First-principles data

At the r²SCAN+rVV10 level, Ag5Ta2Nb3S10 [#160] shows a theoretical density of 6.95 g/cm³, an atomization energy per atom of 5.09 eV atom⁻¹ and a total density of states (TDOS) at E_F of 0.05 per eV per atom.

At the DFT-PBE level, LiCaBi [#62] shows a calculated direct band gap of 0.57 eV.

At the r²SCAN+rVV10 level, MnI2·2H2O [#44] shows a formation energy per atom of -1.0 eV atom⁻¹. Experimentally, MnI2(H2O)2 (phase not stated) has a formation enthalpy of -194.5 kcal/mol (298 K).

According to r²SCAN+rVV10, NbO2I [#40] has a V/N of 19 A^3/atom.

At the r²SCAN+rVV10 level, Li2SrAs2 [#11] shows a formation energy per atom of -1.0 eV atom⁻¹.

According to DFT-r2SCAN, CeOsB4 [#65] has a V/N of 11 A^3/atom.

According to DFT-r2SCAN, V2W15P3 [#38] has a calculated energy band gap of 0.0 eV.

At the DFT-PBE level, MnPd2 [Pnma] shows a maximum local magnetic moment of 3.89 μ_B, a μ_0M_s of 0.00 T, an absolute DOS spin polarization at E_F of 0.0 % and an energy gain of the FM state over the most stable alternative spin configuration of -121 meV per magnetic atom. As measured, it has an ordered moment of 4 μB (orthorhombic, powder, for Mn, sample with 32 at% Mn, neutron diffraction).

According to DFT-PBE, BaEr2CoO5 [Immm] has a V/N of 14 A^3/atom. Experiment gives it a volume of 13.67 Å³/atom (diffraction).

According to r²SCAN+rVV10, K2NiBr6 [#12] has a V/N of 32 A^3/atom.

At the DFT-r2SCAN level, Si7B6O23 [#46] shows an energy relative to competing phases of 40 meV per atom.

At the r²SCAN+U level, orthorhombic FeV2O4 shows a G of 60 GPa and a Young's modulus E of 163 GPa.

At the DFT-PBE level, Fe2CoGe [F-43m] shows a calculated energy band gap of 0.0 eV.

According to DFT-r2SCAN, Rb2AgScF6 [#225] has a calculated energy band gap of 3.8 eV.

According to DFT-r2SCAN, NaAgBiO3 [Pnn2] has a formation energy per atom of -1.0 eV atom⁻¹.

At the DFT-PBE level, MnRhP [P-62m] shows a theoretical density of 7.89 g/cm³, an energy relative to competing phases of 54 meV per atom, an atomization energy per atom of 4.96 eV atom⁻¹ and a total density of states (TDOS) at E_F of 0.39 per eV per atom.

According to DFT-r2SCAN, Li2PbF6 [Fddd] has a V/N of 13 A^3/atom.

At the r²SCAN+rVV10 level, TiMn4Cu2Sn [#139] shows a maximum local magnetic moment of 3.62 μ_B, a μ_0M_s of 1.24 T and an absolute DOS spin polarization at E_F of 33 %.

According to DFT-PBE, KBa2MnTe4Br [#140] has a calculated energy band gap of 0.3 eV.

According to r²SCAN+rVV10, RbAsF6 [#166] has a formation energy per atom of -2.7 eV atom⁻¹.

At the DFT-r2SCAN level, Na3BO3 [P21/c] shows a V/N of 12 A^3/atom. In experiments on it, the volume is 12.18 Å³/atom (diffraction).

According to r²SCAN+rVV10, Rb2NaYCl6 [Fm-3m] has a net magnetic moment μ of 0.0 μB per atom.

According to DFT-r2SCAN, NaPbGdCl6 [#2] has a V/N of 27 A^3/atom.

According to DFT-r2SCAN, Tc5SiB2 [#140] has a theoretical density of 9.48 g/cm³, an energy relative to competing phases of 55 meV per atom, an atomization energy per atom of 6.39 eV atom⁻¹ and a total density of states (TDOS) at E_F of 0.94 per eV per atom.

According to DFT-HSE06, NaAgIn2Te4 [I-4] has a calculated energy band gap of 1.5 eV.

According to r²SCAN+rVV10, CsRbCr2Br6 [#123] has a calculated energy band gap of 0.0 eV.

At the PBEsol+DMFT at 600 K level, SrLaCoO4 [#12] (double counting: following, kelvin: 600) shows a DMFT magnetic-ion character of the band-edge states (lesser of the two edge values, 0 if there is no gap or a broad band defines it) of 5 %.

At the DFT-r2SCAN level, Rb2CO3 [#63] shows a net magnetic moment μ of 0.0 μB per atom.

According to DFT-HSE06, CsYHfO4 [#2] has a calculated energy band gap of 5.4 eV.

According to DFT-HSE06, Cu3GaTiSe4 [P-43m] has a calculated direct band gap of 2.02 eV.

According to DFT-r2SCAN, Mg3Fe9Cr4O24 [#1] has a theoretical density of 4.57 g/cm³ and an atomization energy per atom of 5.22 eV atom⁻¹.

At the DFT-r2SCAN level, Cs4CuO4 [#12] (remark: the magnetic order is undecided) shows a net magnetic moment μ of 0.1 μB per atom.